First-principles data

When GeSb in P63/mmc is calculated with LDA, the E_form is 0.1 eV/atom. We ran HSE03 on Hf2O6V in P-3m1, trigonal and found that its maximum local spin moment is 0.966 μ_B. When Al2AsN in Pmn21, orthorhombic (uniaxial strain ∥ [100]: +1%) is calculated with PBE, the D(E) averaged from about 0.2 eV below to about 0.2 eV above EF is 0.075 states/eV per atom. We ran PBEsol on Ba2SrZr3O9 in Pmm2 (remark: doubtful) and found that its directional harmonic mean hole mass ⟨1/mh*⟩⁻¹ is 1.382 m_0. We ran optB86b-vdW on PbSSeSn in Pmm2, orthorhombic (-0.75% isotropic strain within the (001) plane) and found that its calculated VBM–CBM gap is 0.0 eV. We ran PBE+D3 on FH2In in P4/mmm, tetragonal (-1.5% isotropic strain within the (001) plane) and found that its D(E) averaged from about 0.2 eV below to about 0.2 eV above EF is 0.064 states/eV per atom. We ran PBEsol on CaCl2-type calcium bromide in Pnnm, orthorhombic (-1.2% isotropic strain within the (100) plane) and found that its average volume per atom is 32 Å3/atom. In experiments on unstrained CaBr2 (Pnnm), the volume is 32.74 Å³/atom (diffraction). We ran rSCAN on ScNbGe2 in Amm2 and found that its D(E) averaged from about 0.2 eV below to about 0.2 eV above EF is 0.528 states/eV per atom and its average vF is 3.920 10⁵ m/s. We ran PBE on hcp tin (at p = 4.5 GPa) and found that its lowest q = 0 optical phonon frequency ν_opt (minus sign if imaginary) is 33.86 cm⁻¹. We ran PBE+D3 on MgAlCH in P4/mmm, tetragonal (+1.5% [110] uniaxial strain, lateral dimensions fixed) and found that its D(E) averaged from about 0.2 eV below to about 0.2 eV above EF is 0.105 states/eV per atom, its energy difference ΔE with respect to the unstrained lattice is 1.230 meV per atom and its axial stress under uniaxial loading (tensile positive) is 3.044 GPa. When BiO3Ru in R3c, rhombohedral is calculated with SevenNet-0 (machine-learned potential) (remark: doubtful: it relaxed to a cell whose proportions differ from the given one's by over 8%), the elastic constant C44 is 35.06 GPa, the Poisson's ratio νH in the Hill approximation is 0.393, the vL (polycrystal) is 4.076 km/s, the transverse sound velocity vt of the polycrystalline aggregate is 1.708 km/s and the elastic-constant Debye temperature TD is 244.1 K. We ran PET-OMat-S (machine-learned potential) on stannic oxide (SnO2) in I4/m, tetragonal (uniaxial strain ∥ [001]: -1.6%) and found that its average volume per atom is 16 Å3/atom. As measured, unstrained SnO2 (P42/mnm) has a volume of 11.92 Å³/atom (diffraction).